First-principles data

formula	symmetry	system	method	remark	result	measured
Al5 Co1 Cu1 Pt1	-	(110)-oriented film, ~8 Å thick	HSE06 hybrid DFT	-	DOS near EF (about ±0.2 eV) 0.288 states/eV per atom; spin polarization near the Fermi level -3.07 %; highest spin magnetic moment among all atomic sites 1.467 μ_B	-
F2 Li1 Mn3 S4	P3̄m1, no. 164	Ge at the Mn position (next to 3 F and 3 S), substituted fraction x = 1/9	rVV10	-	substitution energy 0.2 eV	-
Al5 As2 P2 Sb1	R3m, no. 160	-	DFT-LDA	doubtful: it includes the strain energy of another functional's geometry	ΔEf -0.4 eV/atom	-
lithium azide (LiN₃)	C2/m, no. 12	(010) slab, film 11.5 angstroms in thickness	optB86b-vdW	doubtful: it includes the strain energy of another functional's geometry	surface energy 0.3 J m-2	-
Hf2 Mo3 N6 Zr1	P6̄2m, no. 189	(101̄0) slab, film 4.4 angstroms in thickness	PET-OMat-S (machine-learned potential)	-	surface energy 1.9 J m-2	-
Se2 Ta1	Cmce, no. 64	freestanding sheet, 1-layer slab	r2SCAN+D3(BJ)	-	ΔEf -0.8 eV/atom	-
Cd3Zn2Te5	Cm	(010) surface, 8.9 Å film	r2SCAN+rVV10	-	calculated smallest direct gap 1.949 eV	Zn0.40Cd0.60Te (alloy, F-43m): band gap = 1.84 eV (film, 4.5 K, exciton photoluminescence plus binding energy)
Ga1 In1 Pt4 Y2	P3̄m1, no. 164	(101̄0) slab, film 7.7 angstroms in thickness	HISS+SOC	doubtful	DOS near EF (about ±0.2 eV) 0.374 states/eV per atom	-
Ba1 Bi1 Li1	P4/nmm, no. 129	neutral Li vacancy, 24-atom cell, chemical potentials of the pure elements	GAM	-	defect formation energy 0.7 eV	-
H2 Hf1 Te1	R3m, no. 160	(112̄0) slab, film 10.6 angstroms in thickness	WC	-	calculated smallest direct gap 1.010 eV	-
MnPt2Se6	-	sheet	r2SCAN meta-GGA	-	conduction band minimum below the vacuum level 4.9 eV	-
HPN2	P212121	-	r2SCAN meta-GGA	-	volume 10 A^3/atom	-
Si1 Ta1 V1	P4/nmm, no. 129	(100) slab, film 8.8 angstroms in thickness	r2SCAN+SOC	-	DOS near EF (about ±0.2 eV) 0.687 states/eV per atom	-
C1 Mo2	Pbcn, no. 60	(110) slab, film 3.7 angstroms in thickness	r2SCAN meta-GGA	-	DOS near EF (about ±0.2 eV) 0.884 states/eV per atom	-
K2 Pt1 Te2	C2/m, no. 12	-	r2SCAN meta-GGA	-	length of lattice vector a 8.885 angstrom; lattice constant b 10.31 angstrom; unit cell dimension c 3.988 angstrom	-
Co1 O2 Pt1	R3̄m, no. 166	Re at the Co position, substituted fraction x = 1/7	DFT-LDA	doubtful	DOS near EF (about ±0.4 eV) 0.491 states/eV per atom; spin polarization near the Fermi level -3.16 %; total spin moment per cell 2.281 μ_B	-